DFT results

- BeMg2Zn2Te5 [R3m], ε_[1-100] = +2.4%, uniaxial: HSE calculated direct gap Eg,dir 2.520 eV
- Sr2ZnCdC4N8 [Amm2]: HSE calculated Eg 3.9 eV
- TiV2Rh9 [P-3m1]: MACE-MPA-0 (machine-learned potential) G_VRH 135.3 GPa, aggregate Young's modulus Y (VRH) 343.7 GPa, maximum zone-centre phonon frequency ω_max of the modelled cell 241.2 cm-1, mixing enthalpy with respect to Pm-3m TiRh3 and Pm-3m VRh3 1.778 meV/atom, Voigt-Reuss-Hill Poisson ratio ν_VRH 0.270, vL (polycrystal) 6.371 km/s
- CdZn4S5 [R3m], shear strain of +5.4% between the [0001] and [11-20] directions: r²SCAN calculated Eg 2.1 eV [measured: CdZn4S5 (alloy, F-43m): band gap 3.25 eV (film, 190 nm, optical absorption)]
- Hf2Ti3ZrN6 [P-3m1]: GGA-PBEsol heat of formation -1.9 eV atom⁻¹
- magnesium germanium nitride [P3m1]: r²SCAN B0 146 GPa
- CaRuO4 [I41/a], under biaxial strain of +1% in the (001) plane, other dimensions fixed: PBEsol+SOC maximum spin magnetic moment on a single atom 0.970 μB, max. abs. orbital moment on a single atom 0.052 μB
- CaHgI2 [R-3m], ε_biax = +3% in the (11-20) plane: r²SCAN average volume per atom 46 A^3/atom